Calculated properties

crystal	space group	theory	band gap pressure coefficient [meV/GPa]	computed bandgap volume deformation potential α_V [eV]	computed derivative of the smallest direct gap with respect to ln V [eV]	bulk modulus [GPa]	measured
TlCdCl3	Pnma	r²SCAN+rVV10	-41.6	1.23	2.41	29.6	-
rock-salt LiBr	Fm-3m	DFT (r2SCAN)	176	-4.90	-4.91	27.9	bulk modulus = 26.3 GPa (4.2 K)